First-principles data

formula & symmetry & case & method & remark & result & experiment \\
\hline
Ta2CoIrGe2 & Pmc21 & +1.2% biaxial strain in the (100) plane & DFT-r2SCAN & - & strain energy per atom 4.253 meV atom⁻¹; mean in-plane stress σ_∥ (positive = tensile) 3.895 GPa & - \\
monoclinic SnGe2SSe5 & No. 8 & +2.4% equibiaxial strain in (001) & rev-vdW-DF2 & - & strain energy per atom 10.04 meV atom⁻¹; mean in-plane stress σ_∥ (positive = tensile) 2.709 GPa & - \\
tetragonal Ta2In & No. 139 & - & r²SCAN+SOC & - & atomic volume 19.1 Å3/atom & - \\
orthorhombic Mo3Pt5 & No. 65 & - & MEAM (force field) & doubtful: it relaxed to a cell whose proportions differ from the given one's by over 8% & G_H 77.38 GPa; Young's modulus E in the Hill approximation 211.2 GPa; energy relative to the P4/mmm phase -39.85 meV atom⁻¹; VRH Poisson's ratio 0.364; polycrystalline longitudinal elastic wave velocity v_l 4.527 km s⁻¹; transverse acoustic velocity v_T in polycrystalline form 2.092 km s⁻¹ & - \\
tetragonal TiPt2Al5 & No. 139 & ε_[100] = +1.2%, uniaxial & DFT-r2SCAN & - & atomic volume 15.2 Å3/atom & - \\
Mn3Sn & P63/mmc & +3.6% shear strain between [0001] and [1-100] & DFT-r2SCAN & - & density of electronic states g(E) within roughly 0.2 eV on either side of the Fermi level 0.794 states/eV per atom; spin polarization P close to the Fermi level -53.38 %; largest local spin magnetic moment μ_spin 3.824 μB & unstrained Mn3Sn (P63/mmc): ordered moment = 3 μB (for Mn, by neutron diffraction) \\
rhombohedral Ba6Mn2N6O & No. 148 & - & PET-OMat-S (machine-learned potential) & - & lowest optical-branch frequency at the BZ center (negative for an imaginary mode) 54.15 cm⁻¹ & - \\
hexagonal Mg2CoSn & No. 194 & -0.5% equibiaxial strain in (0001) & DFT-HSE06 & - & computed band gap 0.00 eV & - \\
orthorhombic LuMoN3 & No. 40 & - & DFT-r2SCAN & - & effective mass of electrons 1.05 m_0 & - \\
L10 NiPt & - & sheared by +3% between the [001] and [100] axes & PET-OMat-S (machine-learned potential) & - & strain energy per atom 4.171 meV atom⁻¹; shearing stress (τ) 3.353 GPa & - \\
beta-berlinite (AlPO4) & - & -1% equibiaxial strain in (0001) & DFT-r2SCAN & - & atomic volume 14.1 Å3/atom & unstrained AlPO4 (P3221): volume = 12.88 Å³/atom (298 K, diffraction) \\
trigonal MnCo3Ga2 & No. 164 & pressure: 1.5 GPa & optB88-vdW & - & density of electronic states g(E) within roughly 0.4 eV on either side of the Fermi level 0.636 states/eV per atom; spin polarization P close to the Fermi level 39.02 %; largest local spin magnetic moment μ_spin 2.851 μB & - \\